Computed values

Crystal & Space group & System & Method & Remark & Result & lab value \\
\hline
MgZn3S2Se2 & P3m1 & Te substituting for S (site 2 of 4), 1 in 12 & r²SCAN & - & a-axis length 3.975 angstrom; unit cell dimension c 26.04 angstrom; ⟨d⟩ from the doped site to its 4 NNs 2.602 angstrom; change in average atomic volume 1.620 % & - \\
TaNb$_7$P$_8$ & Cmm2, #35 & O-for-P substitution ($\mathrm{O_{P}}$) (site 3 of 5), x_O = 12.5% & HSE06 & - & density of states N(E) averaged over approximately E$_F$ ± 0.4 eV 0.274 states/eV per atom & - \\
Ti$_2$Al & P-62m, #189 & neutral Al vacancy ($\mathrm{V_{Al}}$), simulation box of 36 atoms & SG4 & - & density of states N(E) averaged over approximately E$_F$ ± 0.4 eV 0.988 states/eV per atom & - \\
BaIr$_2$B$_2$ & I4/mmm, #139 & - & r²SCAN & - & a-axis length 3.943 angstrom; unit cell dimension c 11.45 angstrom & a = 3.935 Å \\
Si$_9$C & I-4, #82 & neutral interstitial F atom ($\mathrm{F_{i}}$), silicon-rich, 30 atoms/cell & LDA & doubtful: it includes the strain energy of another functional's geometry & formation energy -2.16 eV & - \\
CaPdNiP$_2$ & I-4m2, #119 & (100) surface, slab thickness = 8.0 Å & HSE06 & - & density of states N(E) averaged over approximately E$_F$ ± 0.2 eV 0.297 states/eV per atom & - \\
Zn3N2 & Ia-3 & As substituting for N (site 2 of 2), 1 in 16 & HSE06 & doubtful: it includes the strain energy of another functional's geometry & ΔE$_{sub}$ 0.87 eV & - \\
Sr$_2$Ni$_2$As$_2$N & C2/m, #12 & (010) surface, slab thickness = 4.0 Å & HSE06 & - & computed band gap 0.00 eV & - \\
Ti$_7$Al$_6$ & R-3m, #166 & neutral Ti vacancy ($\mathrm{V_{Ti}}$) (16-fold site), titanium-rich, 52 atoms/cell & PBEsol & - & formation energy 2.82 eV & - \\
Na2YAgI6 & R3 & - & r²SCAN & - & a-axis length 7.873 angstrom; unit cell dimension c 21.92 angstrom & - \\
Ta$_2$Mo$_9$ & P-1, #2 & (100) surface, slab thickness = 15.5 Å & EAM (force field) & - & E$_{surf}$ 2.41 J m-2 & - \\
B20 nickel monosilicide & - & Sn-for-Si substitution ($\mathrm{Sn_{Si}}$), sublattice concentration 1/16 & r²SCAN & - & density of states N(E) averaged over approximately E$_F$ ± 0.4 eV 0.341 states/eV per atom & - \\
Cs2Mo3As3 & P-6m2 & - & AM05 & - & density of states N(E) averaged over approximately E$_F$ ± 0.4 eV 0.569 states/eV per atom & - \\
ZrCuSn & P-6m2, #187 & (11-20) surface, slab thickness = 6.6 Å & HSE06 & - & work function 4.13 eV & - \\
PdAl$_4$Si & I4$_1$/amd, #141 & neutral Si vacancy ($\mathrm{V_{Si}}$), 48-atom supercell, elemental reference states & HSE06 & doubtful: it includes the strain energy of another functional's geometry & formation energy 1.00 eV & - \\
manganese monoxide & R-3m, #166 & Fe-for-Mn substitution ($\mathrm{Fe_{Mn}}$), -3.6% (0001) epitaxial strain, dopant fraction 1/14 & PBEsol & - & net spin magnetization integrated over the cell 1 μB; highest spin moment of any atom 4.248 μB & - \\
tricobalt boride & Pnma, #62 & - & MACE-MPA-0 (machine-learned potential) & - & average volume per atom 9.3 Å³ per atom & volume = 9.54 Å³/atom (diffraction) \\
SnPt$_2$SSe$_5$ & P3m1, #156 & neutral antisite Se on the Pt sublattice ($\mathrm{Se_{Pt}}$) (next to 6 Se), 36-atom supercell, elemental reference states & HSE06+D3(BJ) & doubtful: it includes the strain energy of another functional's geometry & formation energy 2.09 eV & - \\
BaPd2Al & R-3m & Pb substituting for Al, 1 in 8 & r2SCAN+rVV10 & - & ΔE$_{sub}$ 0.87 eV & - \\
Cu$_2$Cr$_3$SbSe$_8$ & R-3m, #166 & - & r2SCAN+rVV10 & - & density of states N(E) averaged over approximately E$_F$ ± 0.4 eV 0.286 states/eV per atom; spin polarization near E$_F$ 15.02 %; highest spin moment of any atom 3.004 μB & - \\
Ti$_3$Cr$_3$Si$_2$ & R32, #155 & - & MACE-MPA-0 (machine-learned potential) & - & Hill shear modulus 101.4 GPa; E$_{VRH}$ 257.2 GPa; highest zone-center phonon frequency of the computed cell 339.6 cm-1; excess enthalpy over a mechanical mixture of Pm-3n Ti$_3$Si and Pm-3n Cr$_3$Si -44.09 meV/atom; ν$_H$ 0.268; aggregate compressional wave velocity V$_P$ 7.548 km s⁻¹ & - \\
Ru$_5$Rh & P-6m2, #187 & (11-20) surface, slab thickness = 8.1 Å & HSE06 & - & density of states N(E) averaged over approximately E$_F$ ± 0.2 eV 0.931 states/eV per atom & - \\
palladium tetrafluoride & I4$_1$md, #109 & - & LDA & - & formation energy per atom -1.36 eV per atom & - \\
double perovskite Sr$_2$LuNbO$_6$ & - & - & HSE06 & - & a-axis length 5.766 angstrom; b-axis lattice constant 5.826 angstrom; unit cell dimension c 9.994 angstrom; density 6.516 g/cm3; average nearest-neighbour interatomic distance 2.114 angstrom; angle between the a and c axes of the conventional cell 125.1 deg & a = 5.781, b = 5.81 Å (powder, synchrotron X-ray diffraction, on the paper's own axes) \\